Computed values

Task: estimate the rVV10 result for a two-dimensional structure of CoFCl in P2_1/m (number of layers: 1).
Answer: largest on-site spin moment 2.554 μB

Q: What does PBEsol give for ferroelectric LiTaO3 in R3c?
A: The computed widest band gap in the vicinity of the Fermi level is 3.798 eV and the computed energy gap between occupied and unoccupied states is 3.798 eV.
In the lab, LiTaO3 (R3c) shows a band gap of 4.5 eV (UV absorption edge).

Task: estimate the optB88-vdW result for the (001) Ag2Pd surface in Pnma (13.6 Å thick layer).
Answer: mean density of states in a window of roughly ±0.2 eV centred on EF 0.348 states/eV per atom

Q: What does BEEF-vdW give for the (11-20) Ge3SeTe2 surface in P3m1 (6.1 Å thick layer) (remark: doubtful: it includes the strain energy of another functional's geometry)?
A: The E_surf is 0.4 J/m^2.

Q: What does HSE06 give for a chlorine substitutional on fluorine in LuRbFr2F6 in Fm-3m (1 out of 18)?
A: The mean separation between the doped site and its nearest neighbour (NN) is 2.597 angstrom and the relative variation of the volume per atom is 4.702 %.

Q: What does PBEsol give for In2CuNi2 in P3m1?
A: The bulk modulus B is 123 GPa.

Q: What does PET-OMat-S (machine-learned potential) give for PdMg3Ca2 in R-3m?
A: The GH is 20.24 GPa, the polycrystalline Young's modulus (Hill) is 52.16 GPa, the elastic stiffness constant C11 is 67.06 GPa, the elastic stiffness constant C12 is 30.18 GPa, the elastic stiffness constant C13 is 25.24 GPa and the elastic stiffness constant C33 is 74.91 GPa.

Q: What does PBEsol give for Sc3AsSeS in Imm2?
A: The computed band-gap energy is 0.0 eV.

Task: estimate the PBEsol+DMFT result for the (110) Mn4TaHf3 surface in P4/mmm (6.6 Å thick layer).
Answer: largest persistent d-electron local moment in the paramagnet 1.932 μB, largest instantaneous d-shell magnetic moment 2.623 μB and QP mass enhancement 2.522

Q: What does r2SCAN give for a selenium substitutional on arsenic (next to 1 Ca, 3 Y and 2 Zr) in ZrY2CaAs4 in P2/m (1 out of 16)?
A: The unit cell dimension a is 6.993 angstrom, the length of lattice vector b is 4.063 angstrom, the c-axis length is 7.065 angstrom, the average distance from the impurity site to the 6 nearest atoms is 2.931 angstrom and the relative variation of the volume per atom is 0.087 %.

Q: What does r2SCAN give for Mn substituting for Fe in FePtPdNi5 in P4/mmm (1 in 4)?
A: The mean density of states in a window of roughly ±0.4 eV centred on EF is 0.900 states/eV per atom, the spin polarisation near the Fermi level is -58.73 %, the net spin magnetisation per cell is 29.87 μB and the largest on-site spin moment is 3.696 μB.

Task: estimate the r2SCAN result for a two-dimensional structure of GeBi2S2Te2 in R3m (number of layers: 1).
Answer: computed direct gap Eg,dir 1.270 eV

Task: estimate the PBEsol result for RhZr4Ge in I422.
Answer: lowest Γ-point phonon frequency excluding acoustic modes (imaginary reported as negative) 74.05 cm⁻¹

Q: What does r2SCAN give for Sn3Ag12Au in Amm2?
A: The unit cell dimension a is 4.805 angstrom, the length of lattice vector b is 11.94 angstrom and the c-axis length is 10.28 angstrom.

Q: What does PBEsol give for AuCu in R-3m?
A: The E_form is 0.0 eV atom⁻¹.
Experimentally, AuCu (phase not stated) has a formation enthalpy of -4.46 kcal/mol (298.15 K).

Q: What does HSE06 give for Nb2Ni in P4/nmm?
A: The computed band-gap energy is 0.0 eV.

Q: What does r2SCAN give for a zinc substitutional on iron in L10 PtFe (6.25% Zn-doped)?
A: The mean density of states in a window of roughly ±0.4 eV centred on EF is 0.589 states/eV per atom, the spin polarisation near the Fermi level is -55.02 %, the net spin magnetisation per cell is 53.84 μB and the largest on-site spin moment is 3.348 μB.

Task: estimate the r2SCAN result for the (100) surface of O'3-NaNiO2 in C2/m (10.0 Å film).
Answer: net magnetic moment μ 0.3 μB/atom

Q: What does PBEsol give for the (001) Sn4Au2Ni surface in C2/m (5.8 Å thick layer)?
A: The work function Φ is 4.5 eV.

Task: estimate the rev-vdW-DF2 result for a neutral vacant iodine site in H6CdI2C2N2O2 in P-1 (vs. pure elements, 30 atoms/cell).
Answer: formation enthalpy 2.8 eV

Q: What does r2SCAN give for a tin substitutional on vanadium in VCuRb2S4 in Fddd (1 out of 4)?
A: The unit cell dimension a is 5.560 angstrom, the length of lattice vector b is 13.37 angstrom, the c-axis length is 23.70 angstrom, the average distance from the impurity site to the 4 nearest atoms is 2.382 angstrom and the relative variation of the volume per atom is 2.449 %.

Task: estimate the r2SCAN result for Fe3ZrB2 in P6/mmm.
Answer: unit cell dimension a 4.777 angstrom and c-axis length 3.245 angstrom

Q: What does HISS give for the (110) MoTa3N4 surface in P2/m (10.0 Å thick layer)?
A: The mean density of states in a window of roughly ±0.2 eV centred on EF is 0.286 states/eV per atom.

Q: What does EAM (force field) give for the (100) Mo4W5 surface in C2/m (18.9 Å thick layer)?
A: The E_surf is 2.9 J/m^2.

Q: What does HSE06 give for a neutral indium-on-hafnium antisite defect in InPt4Hf in P2_1/m (24 atoms per supercell)?
A: The mean density of states in a window of roughly ±0.4 eV centred on EF is 0.301 states/eV per atom.

Q: What does r²SCAN+SOC give for an arsenic substitutional on palladium in A15 PdV3 (25% As-doped)?
A: The mean density of states in a window of roughly ±0.4 eV centred on EF is 0.963 states/eV per atom.

Task: estimate the PBEsol0 result for a neutral vacant selenium site in MnSe in I-4m2 (32 atoms per supercell).
Answer: computed widest band gap in the vicinity of the Fermi level 3.142 eV, computed energy gap between occupied and unoccupied states 3.142 eV, net spin magnetisation per cell 0.000 μB and largest on-site spin moment 4.498 μB
Experiment gives undoped MnSe (NaCl type, Fm-3m) a band gap of 2.5 eV.

Task: estimate the optB88-vdW result for a neutral vacant iodine site in TiClI2 in Cmcm (32 atoms per supercell) (remark: doubtful: the moment doesn't fit the electron count, so bands are partly filled on this k-mesh).
Answer: net spin magnetisation per cell 4.5 μB and largest on-site spin moment 0.951 μB

Task: estimate the HSE06 result for Pb substituting for In in InFeF3 in Pm-3m (1 in 8).
Answer: net spin magnetisation per cell 31.76 μB and largest on-site spin moment 3.751 μB

Task: estimate the MVS result for a sodium substitutional on silicon in Mg2SiO4 in Cmc2_1 (1 out of 6).
Answer: net spin magnetisation per cell 3 μB and largest on-site spin moment 0.568 μB

Q: What does HISS give for the (010) surface of CeCoC2 in Cc (5.2 Å film)?
A: The computed band-gap energy is 0.7 eV.

Task: estimate the PET-OMat-S (machine-learned potential) result for Ti4MoCo3 in P4/mmm.
Answer: mean atomic volume 14 Å³ per atom